Calculated properties

1. rhenium diboride (space group No. 59): DFT (PBE) N_B,p(E_F) 0.057 per eV per atom of any kind
2. Be₁₃K (space group No. 226): r2SCAN+rVV10 E_f 0.1 eV atom⁻¹
3. MnCa₂As₂ (space group No. 36): DFT (r2SCAN) magnetic moment per atom 0.0 Bohr magnetons per atom
4. BaHg2Sb2 (space group P-3m1): DFT (r2SCAN) magnetic moment per atom 0.0 Bohr magnetons per atom
5. gadolinium oxynitrate (space group No. 39): r2SCAN+rVV10 E_f -1.8 eV atom⁻¹
6. Bi₂Gd (space group No. 12): DFT (r2SCAN) cell volume per atom 30 Å3/atom
7. GdPdAl (space group Pnma): DFT (r2SCAN) magnetic moment per atom 0.0 Bohr magnetons per atom
8. Ir₆HfScB₂ (space group No. 123): DFT (r2SCAN) cell volume per atom 14 Å3/atom
9. LiSr2IrO6 (space group I4/m): DFT (PBE) maximum on-site magnetic moment 0.56 Bohr magnetons, net magnetization 0.00 T, magnitude of the spin polarization at the Fermi level 0.0 %, energy change from FM to the most stable non-FM ordering -16 meV per magnetic atom
10. MnThPO (space group No. 129): r2SCAN+rVV10 magnetic moment per atom 0.0 Bohr magnetons per atom
11. V₂PO₄F (space group No. 141): DFT (r2SCAN) cell volume per atom 12 Å3/atom
12. HfOs2B (space group Pnma): DFT (r2SCAN) cell volume per atom 13 Å3/atom
13. chromium diiodide (space group No. 193): r2SCAN+rVV10 cell volume per atom 31 Å3/atom; vs observed: CrI2 (Cmc21): volume 33.43 Å³/atom (diffraction)
14. InAuHf (space group No. 216): DFT (r2SCAN) theoretical smallest direct band-gap energy E_g,dir 1.04 eV
15. Al₄Cd₂Nb₃Zr₅ (space group No. 6): DFT (r2SCAN) theoretical energy band gap 0.0 eV
16. PtNa₂Cl₆ (space group No. 225): HSE06, on r2SCAN+rVV10's cells rate of change of the HSE06 band gap with pressure -83.3 meV per GPa
17. NiCs₂Te₂ (space group No. 71): r2SCAN+rVV10 crystallographic density D_x 5.33 g/cc, ΔE vs. competing phases 59 meV per atom, cohesive energy per atom 3.12 eV atom⁻¹
18. monoclinic dirubidium molybdate: hybrid DFT (HSE06) theoretical energy band gap 6.0 eV
19. Mg2Hg2SF6 (space group Fd-3m): DFT (r2SCAN) crystallographic density D_x 6.45 g/cc, ΔE vs. competing phases -18 meV per atom, cohesive energy per atom 3.76 eV atom⁻¹
20. FeLi₂O₃ (space group No. 43): r2SCAN+U energy change from FM to the most stable non-FM ordering -9 meV per magnetic atom
21. manganese(III) sulphate (space group No. 14): r2SCAN+U E_f -1.7 eV atom⁻¹; vs observed: Mn2(SO4)3 (phase not stated): formation enthalpy -666.9 kcal/mol (298 K)
22. BaBe2V2O8 (space group P-1): r2SCAN+rVV10 shear modulus G 53 GPa, tensile modulus 129 GPa
23. ZrMgLa₂O₆ (space group No. 12): DFT (r2SCAN) cell volume per atom 13 Å3/atom
24. MoBe₂ZnN₄ (space group No. 31): the RPA on the volume (on PBEsol's orbitals) volume in the random-phase approximation 9.96 Å3/atom
25. V₃Fe₃O₁₀ (space group No. 2): r2SCAN+U magnetic moment per atom 0.1 Bohr magnetons per atom
26. VMnLiCl₆ (space group No. 149): r2SCAN+U+rVV10 theoretical smallest direct band-gap energy E_g,dir 1.24 eV
27. LiAl2NbO6 (space group R3): r2SCANh theoretical smallest direct band-gap energy E_g,dir 5.16 eV, crystallographic density D_x 4.41 g/cc, ΔE vs. competing phases 70 meV per atom
28. chalcopyrite magnesium silicon arsenide: DFT (r2SCAN) E_f -0.4 eV atom⁻¹
29. WO3 (space group I222): r2SCAN+rVV10 magnetic moment per atom 0.0 Bohr magnetons per atom
30. ZrOCl (space group No. 59): the learned potential PET-MAD, at its own relaxed structure and not DFT's volume after relaxation with a machine-learning potential only 19.93 Å3/atom, formation energy after relaxation with a machine-learned potential only -2.669 eV atom⁻¹, MLIP hull distance at the MLIP-optimized geometry 194 meV per atom
31. ZnCdCl₄ (space group No. 12): r2SCAN+rVV10 cell volume per atom 24 Å3/atom
32. YNi2Ga (space group P63/mmc): DFT (r2SCAN) compression modulus 102 GPa